crystal, space group, system, method, remark, result, measured
"Al–Cl bond cleavage in adsorbed AlCl on Ir(111), leaving Al* and Cl*", -, -, rev-vdW-DF2, this method missed its lab check, "intrinsic activation energy of the surface step, from the adsorbed reactant 1.25 eV; transition-state level on the energy profile, with the gas-phase reactant as zero -2.31 eV", -
gaseous CoOBr⁻, -, "quartet, anion of: bromooxocobalt", ωB97X-D3(BJ), -, ZPE correction 0.085 eV, -
α-cristobalite SiO2(101) slab with single (Q3) silanols at a coverage of 4.9 nm⁻², -, "O atom (in ClH3MoO3; bonded to H and Mo; accepting an H bond from O; one of 2 alike) of the adsorbed product of the step O-MoCl2(OH)2* + H2O → O-MoCl(OH)3* + HCl (earlier: MoCl5 binds at O-H and loses Cl as HCl, then H2O replaces the grafted group's Cl with OH, releasing HCl (twice)), 0.61 nm⁻² coverage", r2SCAN ΔSCF on r2SCAN+rVV10 geometries, not checked against measurements; the product may have lower forms, ΔBE(O 1s) vs. gas-phase H2O (reference O bonded to 2 H) -2.53 eV; initial-state component of the O 1s binding energy shift with respect to O coordinated by 2 H atoms in gaseous H2O 0.49 eV; final-state component ΔE_final of the O 1s shift from O bonded to 2 H in H2O gas -3.02 eV, -
amorphous InGaZnO4 of low density (5.53 g/cm³), -, "O atom (neighbours Ga at 1.84 Å (which has 4 O), Ga at 1.85 Å (4 O), Zn at 2.05 Å (5 O); 3.44 Å from the defect) at an O vacancy (charge 0; the missing O was bonded to 2 In and 1 Ga; nearest metals In at 1.5 Å, In at 2.0 Å, Ga at 2.9 Å, Ga at 3.2 Å and In at 3.2 Å)", HSE06 ΔSCF on r2SCAN geometries, not checked against measurements; a learned potential made the glass, "EB(O 1s) − ⟨EB(O 1s, defect-free film)⟩ -0.08 eV", -
LuOs2Si2, "I4/mmm, No. 139", -, r2SCAN, -, unit-cell parameter a 4.144 angstrom; unit cell dimension c 9.479 angstrom, "a = 4.12, c = 9.573 Å"
the gas-phase ion-pair formation e⁻ + CCl3Br → CCl2Br⁺ + Cl⁻ + e⁻, -, -, PBE0-D3(BJ)//ωB97X-D3(BJ), not checked against measurements, thermodynamic threshold energy at 0 K 7.24 eV, -
ilmenite polymorph of LaErO3, -, "fully relaxed, space group R-3", r2SCAN+rVV10, not checked against measurements; the ilmenite-type cell's phonons weren't tested, average bond length dav of La 2.427 angstrom; La effective coordination number 5.8; average bond length dav of Er 2.257 angstrom; Er effective coordination number 5.9, -
N/Ti-terminated TiN(100) with adsorbed TiF2, -, -, r2SCAN+rVV10//rev-vdW-DF2, the same calculation in rev-vdW-DF2 missed its lab check, "ΔEf (vs. Ti(s), HF(g), H2(g)) -4.10 eV", -